Simulation summary

At the vdW-DF2 level, SrMg3SiN4 in #88 shows a mean atomic volume of 13 Å³/atom. In experiments on it, the volume is 12.40 Å³/atom (293 K, diffraction).